First-principles data

formula	space group	system	method	remark	result	measured
C4 Cr1 Hf1 Ti2	P1̄, #2	-	DFT-PBEsol	-	mean density of states in a window of roughly ±0.4 eV centred on EF 0.423 states/eV per atom; spin polarisation in the vicinity of the Fermi level 31.68 %; largest local magnetic moment (spin contribution) 1.025 Bohr magnetons	-
La3RhPt2Sn3	P31m	neutral Pt interstitial, 27-atom cell	DFT-HSE06	-	mean density of states in a window of roughly ±0.4 eV centred on EF 0.311 states/eV per atom	-
Al3 Ge2 Sc3 Zn1	P31m, #157	Sn substituting for Ge, 1 in 6	DFT (LDA)	-	mean density of states in a window of roughly ±0.4 eV centred on EF 0.487 states/eV per atom	-
Co3 Fe1 Pt4	I4/mmm, #139	neutral Pt vacancy, 32-atom cell, from the pure elements	DFT-r2SCAN	-	E_form 2.2 eV	-
Zn3GaO4	I-42m	neutral Ga-on-Zn antisite (site 2 of 2), 32-atom cell, from the pure elements	DFT-HSE06	doubtful: it includes the strain energy of another functional's geometry	E_form 1.5 eV	-
tetragonal GdNbO₄	-	(101) surface, 9.4 Å film	HISS	-	largest local magnetic moment (spin contribution) 6.940 Bohr magnetons	-
Ag1 Al2 Cu1 Se4	I4̄2m, #121	-	DFT-HSE06	-	volume per atom 23 A^3/atom	-
Pt4CuSn	C2/m	(100) surface, 8.8 Å film	DFT-HSE06	-	calculated energy band gap 0.0 eV	-
In6 P1 Sb5	C2, #5	(100) surface, 6.8 Å film	DFT-PBEsol	-	surface formation energy 0.5 J/m^2	-
Al1 Au1 Y1	Pnma, #62	Ga substituting for Au, 1 in 8	PET-OMat-S (machine-learned potential)	-	ΔE_sub 0.7 eV	-
Ag2Cu3Al8	Cmmm	neutral Al vacancy (10-fold site), 26-atom cell	DFT-r2SCAN	-	average displacement of first-nearest-neighbor atoms away from the defect site -0.021 angstrom; max. displacement of host atoms 0.213 angstrom	-
RhCu5	Cmmm	(100) surface, 5.5 Å film	DFT-HSE06	-	calculated energy band gap 0.0 eV	-
Cd1 K4 Pb1 Sn1 Zn1	Cm, #8	-	EV93	doubtful: the gap is so narrow that the bands may be inverted	electron effective mass m* 0.51 m₀	-
Hf1 O3 Pb1	R3̄c, #167	-	DFT-HSE06	-	volume per atom 14 A^3/atom	Hf1 O3 Pb1 (Pbam): volume = 14.10 Å³/atom (100 K, diffraction)
Ni4Al	C2/m	Pb substituting for Al, 1 in 6	r²SCAN-L	doubtful: it includes the strain energy of another functional's geometry	ΔE_sub 2.7 eV	-
In2S3	R-3c	Bi substituting for In, 1 in 16	evGW0@r²SCAN	-	calculated width of the largest electronic gap close to EF 1.398 eV; calculated E_gap (HOMO-LUMO) 1.398 eV	undoped In2S3 (β, I41/amd): band gap = 2.0 eV
ScIn2AlN4	P3m1	Zn substituting for Al, 1 in 4	revPBE0	-	calculated E_gap (HOMO-LUMO) 0.000 eV; total magnetic moment per cell 1 Bohr magnetons; largest local magnetic moment (spin contribution) 0.140 Bohr magnetons	-
C1 Zn1	P3̄m1, #164	neutral C vacancy, 36-atom cell, C-rich	DFT (LDA)	doubtful: it includes the strain energy of another functional's geometry	E_form 6.6 eV	-
Ge2 Mo1	P6₂22, #180	-	DFT-PBEsol	-	enthalpy of formation -0.2 eV atom⁻¹	-
Hf3 Si2	P4/mbm, #127	neutral Hf self-interstitial, 30-atom cell, Hf-rich	DFT-r2SCAN	doubtful	E_form 6.0 eV	-
Ba2 Fe1 Ge2 O7	P4̄2₁m, #113	Ga substituting for Ge, 1 in 8	DFT-r2SCAN	-	unit-cell parameter a 8.447 angstrom; cell length c 5.532 angstrom; average nearest-neighbor distance at the 4-coordinate dopant site 1.849 angstrom; relative change in volume per atom -0.594 %	-
A15 Cr3Rh	Pm-3n	Y substituting for Rh, 12.5% Y	HSE12	-	mean density of states in a window of roughly ±0.4 eV centred on EF 0.583 states/eV per atom	-
BaMg6Ag2Au2	Amm2	-	LDA (VWN)	-	mean density of states in a window of roughly ±0.4 eV centred on EF 0.512 states/eV per atom	-
Ir2 Ta1 Ti1	P4/mmm, #123	-	DFT (LDA)	-	mean density of states in a window of roughly ±0.4 eV centred on EF 0.618 states/eV per atom	-
Bi1 La1 Y1	P4/nmm, #129	(100) surface, 11.5 Å film	BEEF-vdW	-	calculated energy band gap 0.0 eV	-
K1 Rh1 Te2	R3m, #160	(112̄0) surface, 10.2 Å film	DFT (LDA)	-	WF 3.8 eV	-
As1 Cu3 K1 P1 Rb2	R3m, #160	-	DFT-PBEsol	-	mh* (harmonic average over directions) 1.069 m₀; shear modulus (VRH average) 8.59 GPa; VRH Young's modulus 23.17 GPa; highest phonon frequency at q = 0 for the cell used in the calculation 361.0 1/cm; mixing energy relative to Rb₂KCu₃As₂ and Rb₂KCu₃P₂ in the R3̄m structure 0.007 meV/atom; Poisson's ratio νH in the Hill approximation 0.348	-
Ge1 Si7	R3m, #160	In substituting for Si (site 12 of 14), 1 in 42	MACE-MPA-0 (machine-learned potential)	-	ΔE_sub 1.0 eV	-
Al3 N2 Y9	P3̄m1, #164	-	HISS	-	mean density of states in a window of roughly ±0.4 eV centred on EF 0.629 states/eV per atom	-
Ag1 S1 Sb1	Pnma, #62	(100) surface, 6.2 Å film	r²SCAN+D3(BJ)-ATM	-	E_vac − E_CBM 4.4 eV	-
Nb1 S1	P3m1, #156	Mo substituting for Nb, 1 in 18	rev-vdW-DF2	doubtful: it includes the strain energy of another functional's geometry	ΔE_sub 1.3 eV	-
YbPdBi	F-43m	-	DFT-PBEsol	-	mean density of states in a window of roughly ±0.4 eV centred on EF 5.599 states/eV per atom	-